DFT results

| Crystal | Symmetry | Theory | Remark | E_f [eV/atom] | experiment |
|---|---|---|---|---|---|
| silicon(IV) selenide | Pa-3 | PET-OMat-S (machine-learned potential) | doubtful: it includes the strain energy of another functional's geometry | 0.04 | SiSe2 (Ibam): formation enthalpy -180 kJ/mol (298 K, thermochemical tables) |
| Ba4SrTe5 | R-3m | MS-PBEl | - | -1.90 | - |
| BaSrAgBi | F-43m | AM05 | - | -0.61 | - |
| Rb2TlPO4 | I-42m | PBEsol | - | -1.90 | - |
| CsLiCdO2 | P3m1 | MACE-MPA-0 (machine-learned potential) | - | -1.32 | - |
| NbCoSi | P-62m | PBEsol | - | -0.70 | - |
| PbSnS3 | C2/m | r²SCAN | - | -0.47 | - |
| TaZrCN | P63mc | MACE-MPA-0 (machine-learned potential) | - | -1.03 | - |
| sodium tetraiodoindate | I-4 | SCAN+rVV10 | - | -1.07 | - |
| SnCd4S2Te3 | R3m | PBEsol | - | -0.34 | - |
| MgHg2SSe2 | P3m1 | WC | - | -0.69 | - |
| GaAlB2N4 | R3m | BLYP | - | -0.67 | - |
| Ca2MgNSb | P4/mmm | r²SCAN | - | -1.11 | - |
| In2AlNSb2 | P3m1 | rSCAN | - | -0.04 | - |
| Hf4SnPN2 | P-6m2 | PBEsol | - | -1.35 | - |
| WRu5N3 | P3m1 | vdW-DF2 | - | 0.43 | - |